DFT results

Ge<sub>9</sub>C in R3m, no. 160, [0001] axis strained uniaxially by -1.6% by GFN1-xTB (tight binding) => volume 22 Å³/atom
Cs<sub>2</sub>H<sub>4</sub>AsP in Imm2, no. 44 by r2SCAN-L => volume 23 Å³/atom
Hf3Al2B4 in R32, +1.6% uniaxial strain along [1-100] by BEEF-vdW => volume 13 Å³/atom
wurtzite-derived Mg<sub>2</sub>PN<sub>3</sub>, [001] axis strained uniaxially by -0.5% by BLYP => volume 11 Å³/atom; vs lab value: unstrained Mg2PN3 (Cmc21): volume 10.87 Å³/atom (diffraction)
Pd7Cd in Fm-3m, +1.2% uniaxial strain along [110] by GFN1-xTB (tight binding) => volume 16 Å³/atom
MgGeZn3O5 in Imm2 by SevenNet-l3i5 (machine-learned potential) => volume 13 Å³/atom
BeO in P63/m, at 3 GPa by PET-OMat-S+D3(BJ) (machine-learned potential) => volume 8 Å³/atom; vs lab value: BeO (P63mc) at ambient pressure: volume 6.90 Å³/atom (diffraction)
Cu2HfBr6 in R-3 by SevenNet-0 (machine-learned potential) => volume 30 Å³/atom
GaB<sub>3</sub>N<sub>4</sub> in P-43m, no. 215 by BEEF-vdW => volume 7 Å³/atom
Hf-V-Rh compound Hf<sub>2</sub>V<sub>3</sub>Rh in R-3m, no. 166 by OFR2 => volume 16 Å³/atom
Sc<sub>3</sub>SiTeSe in Imm2, no. 44 by r2SCAN+SOC => volume 22 Å³/atom
CGe5Si2 in Pmm2 by PET-OMat-S (machine-learned potential) => volume 19 Å³/atom
cesium potassium silver antimonide CsK<sub>2</sub>Ag<sub>3</sub>Sb<sub>2</sub> in R-3m, no. 166 by PET-OMat-S+D3(BJ) (machine-learned potential) => volume 31 Å³/atom
Ca-La-Zn compound CaLa<sub>2</sub>Zn in P4/mmm, no. 123, (100) in-plane biaxial strain of +0.8% by r²SCAN => volume 34 Å³/atom
Be<sub>2</sub>SnGeP<sub>4</sub> in I-4, no. 82, (001) in-plane biaxial strain of -0.5% by r²SCAN => volume 19 Å³/atom
indium gallium aluminum nitride In<sub>2</sub>GaAlN<sub>4</sub> in P-42m, no. 111, (001) in-plane biaxial strain of -2% by PET-OMat-S (machine-learned potential) => volume 13 Å³/atom
CuGaGe in P4/nmm by PET-MAD-S 1.6 (machine-learned potential) => volume 16 Å³/atom
Cd3HgZn3Se7 in R3m by LDA => volume 25 Å³/atom
GaAl<sub>3</sub>SbAs<sub>3</sub> in R3m, no. 160, [1-100] axis strained uniaxially by -3.6% by GFN1-xTB (tight binding) => volume 23 Å³/atom
W-Ag-Cu-Al compound W<sub>2</sub>AgCuAl<sub>8</sub> in P312, no. 149 by PBEsol => volume 15 Å³/atom
Ag<sub>2</sub>TlPBr<sub>6</sub> in R-3, no. 148 by MACE-MPA-0 (machine-learned potential) => volume 33 Å³/atom
Cd<sub>2</sub>SiGeP<sub>2</sub>Bi<sub>2</sub> in C2, no. 5 by AM05 => volume 27 Å³/atom
V-Mo-Ti-Cr compound V<sub>6</sub>Mo<sub>3</sub>TiCr<sub>2</sub> in Immm, no. 71 by PBEsol => volume 13 Å³/atom
BeZn4S5 in I-4m2 by PET-OMAD-S+D3(BJ) (machine-learned potential) => volume 18 Å³/atom
tungsten titanium carbide WTi<sub>2</sub>C<sub>3</sub> in Amm2, no. 38 by PET-OMat-S (machine-learned potential) => volume 11 Å³/atom
Ti<sub>3</sub>Cu<sub>2</sub>NiGaAl<sub>2</sub> in Amm2, no. 38 by HSE12s => volume 14 Å³/atom
Pd-Ag compound PdAg in Fddd, no. 70 by vdW-DF3-opt1 => volume 16 Å³/atom
In2O3 in C2/m by PBEsol => volume 13 Å³/atom; vs lab value: In2O3 (R-3c): volume 12.61 Å³/atom (diffraction)
Ni2CuPb in I4/mmm by r²SCAN => volume 14 Å³/atom
InPO4 in I-4 by HSE06 => volume 18 Å³/atom; vs lab value: InPO4 (Cmcm): volume 11.75 Å³/atom (diffraction)
In<sub>3</sub>AlAsSb<sub>3</sub> in P3m1, no. 156 by r²SCAN => volume 32 Å³/atom
magnesium gallium selenide MgGa<sub>2</sub>Se<sub>4</sub> in I-42m, no. 121 by PBEsol => volume 25 Å³/atom